Simulation summary

Crystal & Space group & Case & Functional & Remark & Result & expt. \\
\hline
(010) GeIrPtSi surface & Pmc2$_{1}$ & 18.2 Å thick layer & r2SCAN+SOC & doubtful: it includes the strain energy of another functional's geometry & γ$_{surf}$ 2.05 J/m² & - \\
S$_{5}$SeZn$_{6}$ & P3m1 & neutral S vacancy (VS) (site 3 of 5), supercell of 36 atoms & PBEsol & - & average nearest-neighbor outward relaxation at the defect site -0.320 Å; largest displacement magnitude among host-lattice atoms 0.692 Å & - \\
CsRb3Na2O6 & Pmm2 & - & r²SCAN & doubtful: the cell and its end members may not have kept one structure & formation energy referenced to the Pmmn phases of CsRbO$_{2}$ and RbNaO$_{2}$ 38.67 meV/atom & - \\
(110) B$_{2}$CoFe$_{2}$Ni surface & Fmm2 & 5.3 Å thick layer & PBEsol & - & WF 4.63 eV & - \\
AlB2-type ZrB2 & P6/mmm & neutral Zr vacancy, 24-atom cell & r²SCAN & - & near-Fermi-level density of states (DOS, window half-width ≈ 0.4 eV) 0.170 states/eV per atom & - \\
4H-zinc(II) sulfide & - & In replacing Zn (InZn) (site 1 of 2), substitution level 1/16 & PBEsol & - & lattice parameter a 3.816 Å; c 12.56 Å; average nearest-neighbor distance at the 4-coordinate dopant site 2.566 Å; lattice volume change on a per-atom basis 2.900 % & - \\
CoMnO$_{5}$Sr$_{2}$ & P4/mmm & - & WC & - & average volume per atom 12.1 Å^3/atom & - \\
rock-salt ZrN & Fm-3m & - & PBE & - & Poisson's ratio (Hill) 0.252; aggregate compressional wave velocity V$_{P}$ 7.894 km s⁻¹; polycrystalline transverse sound velocity 4.543 km s⁻¹; Θ$_{D}$ (elastic) 653.8 K & Poisson's ratio 0.25, Debye temperature 515 K (B1, calorimetric, computed per mole of metal atoms, not per mole of all atoms, low-temperature specific heat) \\
C & - & F substituting for C in a sheet, under +3.2% of biaxial strain in its plane, 1 in 32 & HSE03 & - & calculated energy separation between the highest filled and lowest empty states 0.759 eV; cell spin magnetic moment 1 Bohr magnetons; highest spin magnetic moment among all atomic sites 0.158 Bohr magnetons & - \\
PtSSe$_{3}$Sn & P3m1 & P replacing Se (PSe) (site 1 of 3), substitution level 1/12 & PBE+D3(BJ) & - & substitution energy E$_{sub}$ 0.53 eV & - \\
(001) rock-salt rubidium fluoride surface & - & 11.5 Å thick layer & SevenNet-l3i5 (machine-learned potential) & - & γ$_{surf}$ 0.16 J/m² & - \\
bismuth arsenide (BiAs) & R3m & (11$\bar{2}$0) slab, 12.6 Å thick layer & PET-OMat-S (machine-learned potential) & - & γ$_{surf}$ 0.40 J/m² & - \\
(100) ordered In$_{0.2}$Ga$_{0.4}$Al$_{0.4}$P surface & Imm2 & 5.9 Å thick layer & PBEsol & - & γ$_{surf}$ 0.93 J/m² & - \\
BiS$_{4}$Ta & Cm & - & PBE+D3(BJ) & doubtful & near-Fermi-level density of states (DOS, window half-width ≈ 0.4 eV) 0.259 states/eV per atom & - \\
vanadium(IV) selenide (VSe$_{2}$) & - & Ti replacing vanadium (Ti$_{\mathrm{V}}$) in a sheet, in-plane biaxial strain ε = +1.6%, substitution fraction 1/12 & PBEsol & not the ground state & WF 5.11 eV & - \\
K2PtC2 & P-3m1 & (11-20) surface, 7.6 Å film & TPSS & - & E$_{vac}$ − E$_{CBM}$ 2.11 eV & - \\
zinc-blende ZnSe & F-43m & (110) surface, 10.0 Å film & PET-OMAD-S (machine-learned potential) & - & γ$_{surf}$ 0.40 J/m² & surface energy 0.6 J/m² ((110) face, fracture energy, fracture experiments) \\
CN$_{2}$NbZr$_{2}$ & Cm & - & r²SCAN & doubtful: it includes the strain energy of another functional's geometry & formation energy from the elements -1.08 eV per atom & - \\
C$_{6}$Si$_{5}$Sn & Cm & Ge replacing Si (GeSi) (site 1 of 5), substitution level 1/10 & r²SCAN & - & lattice parameter a 16.52 Å; cell parameter along the b axis 3.172 Å; c 5.509 Å; average nearest-neighbor distance at the 4-coordinate dopant site 1.969 Å; lattice volume change on a per-atom basis 1.233 % & - \\
(001) OI-hafnium dioxide surface & - & 5.0 Å thick layer & vdW-DF-C09 & doubtful: it includes the strain energy of another functional's geometry & γ$_{surf}$ 1.97 J/m² & - \\
(001) AgZr$_{2}$ surface & I4/mmm & 17.9 Å thick layer & PBEsol & - & average nearest-neighbour interatomic distance 2.965 Å; film thickness measured between the outermost atomic centers 15.61 Å; shortest nearest-neighbor distance 2.946 Å & - \\
Nb$_{2}$O$_{15}$Ta$_{4}$ & Cm & - & r²SCAN & - & average volume per atom 12.9 Å^3/atom & - \\
indium(II) selenide (InSe) & R3m & 2D form, 1 layer thick & LAK & - & E$_{vac}$ − E$_{CBM}$ 3.95 eV & InSe (layered, R3m): electron affinity 4.45 eV (few layers) \\
ordered Ba$_{0.5}$Sr$_{0.5}$Zr$_{0.5}$Ti$_{0.5}$O$_{3}$ & Pmmm & - & PBE & doubtful & hole conductivity effective mass (directional harmonic mean) 1.375 mₑ & - \\
fct iron platinum & - & - & MEAM (force field) & - & average volume per atom 13.3 Å^3/atom & volume 13.80 Å³/atom (diffraction) \\
(11$\bar{2}$0) ordered GaP$_{0.5}$Sb$_{0.5}$ surface & R3m & 6.2 Å thick layer & PBE & - & γ$_{surf}$ 0.49 J/m² & - \\
AsGa$_{5}$N$_{2}$P$_{2}$ & R3m & - & LDA & - & formation energy from the elements -0.25 eV per atom & - \\
ordered In$_{0.5}$Ga$_{0.5}$S & P$\bar{6}$m2 & neutral Ga vacancy (VGa), supercell of 32 atoms & LDA & doubtful & cell spin magnetic moment 0.347 Bohr magnetons; highest spin magnetic moment among all atomic sites 0.025 Bohr magnetons & - \\
TaCr2 & P63/mmc & neutral H interstitial, 36-atom cell, Ta-rich & PBEsol & - & formation enthalpy 0.08 eV & - \\
AsHgO$_{6}$Sb & P312 & - & r²SCAN & - & hole conductivity effective mass (directional harmonic mean) 0.956 mₑ; formation energy referenced to the P$\bar{3}$1m phases of HgAs$_{2}$O$_{6}$ and HgSb$_{2}$O$_{6}$ 15.47 meV/atom & - \\
ordered Hf$_{0.25}$Ti$_{0.75}$Si$_{2}$ & Amm2 & In replacing Si (InSi) (next to 2 Hf, 6 Si and 4 Ti), doped with 6.25% indium & LDA & - & near-Fermi-level density of states (DOS, window half-width ≈ 0.4 eV) 0.299 states/eV per atom & - \\
CdCl2-type CoCl2 & R-3m & sheet, 3 layers & rev-vdW-DF2 & - & highest spin magnetic moment among all atomic sites 2.482 Bohr magnetons & - \\